[DFT-PBEsol] MgZn3F8 (Immm): theoretical smallest direct gap = 4.096 eV
[optB86b-vdW] Sr2FeNbO6 (P4/mmm): theoretical band gap = 0.00 eV; vs measured: Sr2FeNbO6 (cubic double perovskite, Fm-3m): band gap = 2.06 eV
[mBJ] smithsonite (ZnCO3): theoretical smallest direct gap = 6.740 eV
[DFT (LDA)] InBAs2 (P-4m2): density of states within about 0.2 eV of the Fermi level = 0.040 states/eV per atom
[PET-MAD-S 1.6+D3(BJ) (machine-learned potential)] Mo2S2SeTe (P3m1) (remark: without LO-TO splitting): highest zone-center phonon frequency = 418 cm-1
[DFT-PBE] HfTaNbC3 (I4mm) (remark: doubtful: it includes the strain energy of another functional's geometry): formation energy = -0.74 eV/atom
[PBE+D3(BJ)] V2Mo2O11 (R-3m), [0001] axis strained uniaxially by -0.5%: lattice constant a = 5.432 Å, lattice constant c = 24.72 Å, density = 3.705 g/cm³, mean distance to the nearest neighbour = 1.774 Å, shortest distance from V to its first shell of neighbours = 1.805 Å, longest distance from V to its first shell of neighbours = 1.928 Å
[PBE+D3(BJ)] tetradymite-type Sb2SeTe2, applied [11-20]–[0001] shear of +2.25% (remark: without LO-TO splitting): highest zone-center phonon frequency = 180 cm-1; vs measured: unstrained Sb2SeTe2 (rhombohedral tetradymite-type, R-3m): highest zone-centre phonon = 168 cm⁻¹ (300 K, polarised micro-Raman)
[rev-vdW-DF2] WPI (P-6m2): formation energy = 0.22 eV/atom
[DFT-PBEsol] CoGe2 (Cmce): density of states within about 0.4 eV of the Fermi level = 0.411 states/eV per atom
[DFT (r2SCAN)] cinnabar-type HgTe, (0001)-plane biaxial strain: +0.75%: energy relative to the unstrained cell = 0.252 meV/atom, mean in-plane stress, positive in tension = 0.159 GPa
[DFT-PBEsol] MoVC2 (Pmma), (010)-plane biaxial strain: +1.5%: density of states within about 0.2 eV of the Fermi level = 0.618 states/eV per atom
[DFT-PBEsol] Ga2AlP3 (P3m1), -1% biaxial strain in the (0001) plane: lattice constant a = 3.814 Å, lattice constant c = 9.482 Å, density = 3.605 g/cm³, mean distance to the nearest neighbour = 2.344 Å, shortest distance from P to its first shell of neighbours = 2.342 Å, longest distance from P to its first shell of neighbours = 2.365 Å
[DFT-PBE] HfNiSi2 (Pmma), at 12 GPa: longest distance from Si to its first shell of neighbours = 2.700 Å, change in volume = -7.571 %
[DFT-PBE] Ba2ZnSb2 (Ibam), (001)-plane biaxial strain: +1%: energy relative to the unstrained cell = 1.769 meV/atom, mean in-plane stress, positive in tension = 0.768 GPa
[PW91] YScInN3 (Imm2): mean electron effective mass = 0.41 m_e
[PET-OMAD-S+D3(BJ) (machine-learned potential)] ScB5N6 (P-62m): formation energy = -1.08 eV/atom
[SevenNet-0 (machine-learned potential)] Ti3CrMo2N6 (P-6), (0001)-plane biaxial strain: -0.75%: volume = 10.5 Å³/atom
[LDA (VWN)] C15 NaAu2, under 7.5 GPa pressure: theoretical band gap = 0.00 eV
[optB88-vdW] ZrSe2 (P-3m1): shear modulus (Hill average) = 21.87 GPa, Young's modulus (Hill average) = 53.69 GPa, elastic constant C11 = 108.9 GPa, elastic constant C12 = 23.37 GPa, elastic constant C13 = 9.27 GPa
[DFT (r2SCAN)] ZrSn2PtSe8 (C2/m), lattice parameters set to ZrSn2PtS8 values: mean distance to the nearest neighbour = 2.566 Å, mean distance from the Se site to its 3 nearest neighbours = 2.626 Å
[DFT-PBEsol] B1 YS: density = 4.938 g/cm³, mean distance to the nearest neighbour = 2.730 Å, lattice constant a = 5.459 Å, mean distance from the Y site to its 6 nearest neighbours = 2.730 Å; vs measured: density = 4.83 g/cm³, a = 5.466 Å (NaCl type)
[DFT-PBEsol] Hf2ZrNbO8 (Pmm2), +2% uniaxial strain along [100]: energy relative to the unstrained cell = 3.359 meV/atom, uniaxial stress, positive in tension = 5.219 GPa
[DFT (LDA)] InTe (Fm-3m), (001)-plane biaxial strain: +0.5% (remark: without LO-TO splitting): highest zone-center phonon frequency = 98 cm-1